crystal & space group & system & method & remark & result & expt. \\
\hline
B1 NpS & - & - & LDA & - & total magnetic moment per atom 1.8 μ_B/atom & - \\
Hf2KLaO6 & Amm2 & at 2.5 GPa & PET-OMat-S (machine-learned potential) & - & cell volume per atom 14 Å^3/atom & - \\
LaRhPtSi2 & P4/nmm & - & HSE06 & - & cell volume per atom 18 Å^3/atom & - \\
Ba3F2Sn & Cmcm & at 1 GPa & r2SCAN & - & cell volume per atom 32 Å^3/atom & - \\
Ca2CuFeO3Se & P4/nmm & - & PET-OMat-S (machine-learned potential) & - & lowest optical phonon frequency at Γ (imaginary shown as negative) -60.55 1/cm & - \\
O6SrTeW & P3 & - & PBEsol & doubtful: two programs disagree under PBEsol & reciprocal of the direction-averaged inverse hole effective mass 2.860 mₑ & - \\
FeZn2 & Pnma & - & PBEsol & - & D_calc 8.237 g/cm3; average nearest-neighbour interatomic distance 2.517 Å; cell length a 5.290 Å; cell length b 3.549 Å; length of lattice vector c 8.014 Å; average nearest-neighbor distance at the 12-coordinate Zn site 2.616 Å & - \\
Ge7Pb3 & I-4m2 & on the lattice of Sn3Ge7 & LDA & - & D(E) averaged from about 0.2 eV below to about 0.2 eV above EF 0.190 states/eV per atom & - \\
CoF6GaRb & P312 & - & r2SCAN & - & cell volume per atom 16 Å^3/atom & - \\
ordered Ca3Mo0.5W0.5O6 & R-3 & +3% uniaxial strain along [11-20], other dimensions held & r2SCAN & - & average nearest-neighbour interatomic distance 2.056 Å; minimum distance from W to its nearest neighbors 1.937 Å; maximum first-shell W–neighbour separation r_max 1.944 Å & - \\
C2Mo2Nb & R-3m & - & PBEsol & without LO-TO splitting & top zone-centre optical mode 660 1/cm & - \\
C4H4Cl2HgN2O & P21/c & at 3 GPa & r²SCAN+rVV10 & - & calculated direct band gap 3.268 eV & - \\
C6H10O6 & C2 & at 4 GPa & rVV10 & - & calculated direct band gap 3.844 eV & - \\
NiO2Rb3 & P42/mnm & - & SevenNet-0 (machine-learned potential) & - & cell volume per atom 25 Å^3/atom & - \\
Bi2O2Se & I4/mmm & - & HSE06 & - & calculated bandgap 1.1 eV & - \\
gamma-AlTi & P4/mmm & +3% shear strain between [110] and [001] & HSE06 & - & D(E) averaged from about 0.2 eV below to about 0.2 eV above EF 0.554 states/eV per atom; average Fermi velocity 5.428 10⁵ m/s; total energy per atom referenced to zero strain 5.797 meV/atom; stress in shear 3.854 GPa & - \\
BiGeIn & Pnma & - & r2SCAN & - & formation energy from the elements 0.3 eV per atom & - \\
LaPtPdIn2 & P4/nmm & +1.5% shear strain between [110] and [001] & r2SCAN & doubtful: it relaxed to a cell whose proportions differ from the given one's by over 8% & D(E) averaged from about 0.2 eV below to about 0.2 eV above EF 0.682 states/eV per atom; total energy per atom referenced to zero strain -0.559 meV/atom; stress in shear -0.032 GPa & - \\
O2Si & P6322 & -0.8% uniaxial strain along [11-20] & LDA & doubtful & reciprocal of the direction-averaged inverse hole effective mass 1.618 mₑ & - \\
ilmenite-type CuO3V & R-3 & +3% uniaxial strain along [0001] & BLYP & - & total energy per atom referenced to zero strain 2.558 meV/atom; uniaxial tensile stress (negative in compression) 3.704 GPa & - \\
C3Cu2S3 & P-1 & at 12 GPa & PET-MAD-S 1.6 (machine-learned potential) & - & cell volume per atom 12 Å^3/atom & - \\
In4GaPAs4 & Imm2 & - & SevenNet-0 (machine-learned potential) & - & formation energy from the elements -0.2 eV per atom & - \\
CrN3VZr & P3m1 & +0.75% biaxial strain in the (0001) plane & r2SCAN & doubtful & orbital moment m_orb of the most strongly magnetic element -0.021 μB; total energy per atom referenced to zero strain 1.871 meV/atom; ⟨σ∥⟩ (tension positive) 3.632 GPa & - \\
GeS4Tl2 & C2/m & - & PET-MAD-S 1.6 (machine-learned potential) & - & cell volume per atom 24 Å^3/atom & - \\
CoP2U & P4/nmm & +1% uniaxial strain along [001] & PBEsol & - & calculated bandgap 0.0 eV & - \\
VGe2 & I4/mmm & - & MS-PBEl & - & D(E) averaged from about 0.2 eV below to about 0.2 eV above EF 0.423 states/eV per atom; average Fermi velocity 4.982 10⁵ m/s & - \\
Au2NiPd4Pt & I4/mmm & - & HSE06 & - & D(E) averaged from about 0.2 eV below to about 0.2 eV above EF 0.351 states/eV per atom; spin polarization P close to the Fermi level -44.44 %; largest atomic spin magnetic moment 1.505 μB & - \\
ordered In0.2Al0.8As0.8Sb0.2 & I-4m2 & +2.4% biaxial strain in the (001) plane, other dimensions held & MACE-MPA-0 (machine-learned potential) & - & total energy per atom referenced to zero strain 11.94 meV/atom; ⟨σ∥⟩ (tension positive) 2.938 GPa & - \\
AlCo4Hf3 & R-3m & on the lattice of Hf3Ru4Al & rev-vdW-DF2 & - & D(E) averaged from about 0.2 eV below to about 0.2 eV above EF 0.459 states/eV per atom; spin polarization P close to the Fermi level 39.30 %; largest atomic spin magnetic moment 1.003 μB & - \\
CoFeNiPd & P2/m & +1% biaxial strain in the (001) plane, other dimensions held & LAK & - & total magnetic moment per atom 1.5 μ_B/atom & unstrained Fe0.25Co0.25Ni0.25Pd0.25 (alloy, Fm-3m): saturation moment per atom 1.458 μB (50 K, isothermal magnetization curve) \\
AsSbTe3 & Pm & Pm order with 67% unlike pairs & LDA & doubtful: it includes the strain energy of another functional's geometry & E − E(P21/m ordering) 7.768 meV/atom & - \\
Al4Cu3La2Mg & P-4m2 & - & PET-OMAD-S (machine-learned potential) & doubtful: it relaxed to a cell whose proportions differ from the given one's by over 8%; without LO-TO splitting & top zone-centre optical mode 327 1/cm & - \\